DFT results

crystal	symmetry	measured	theory	result
Rb2NiMnCl6	#123	-	r²SCANh	ΔHf -1.83 eV atom⁻¹
Ag4BiTa3O12	#148	-	PBE	ΔHf -1.58 eV atom⁻¹
Sb2C6AsF9	#6	-	r²SCAN+rVV10	incompressibility 49 GPa
La2BiH3	#164	-	r2SCAN	incompressibility 61 GPa
layered lithium cobalt dioxide	#166	volume 8.04 Å³/atom (298 K, diffraction)	r²SCAN+U	V/N 8.0 Å^3/atom
SrCdBi2	I4/mmm	-	r2SCAN	V/N 31.8 Å^3/atom
Rh3Be4	#148	-	r2SCAN	net magnetization 0.00 μB/atom
Mg3MnN	Pm-3m	-	r2SCAN	mass per unit volume 2.96 g/cm^3; ΔE vs. competing phases 284 meV per atom; cohesive energy per atom 2.81 eV atom⁻¹; Fermi-level density of states 0.21 per eV per atom
KCrS2	Fd-3m	-	PBE	mass per unit volume 3.17 g/cm^3; ΔE vs. competing phases 91 meV per atom; cohesive energy per atom 3.64 eV atom⁻¹
wolframite-type indium orthoniobate	-	-	HSE06	ΔHf -2.33 eV atom⁻¹
Ta3Sb2O10F	P1	-	r²SCAN+rVV10	mass per unit volume 6.78 g/cm^3; cohesive energy per atom 6.32 eV atom⁻¹
Li2CdSi	#216	-	r2SCAN	net magnetization 0.00 μB/atom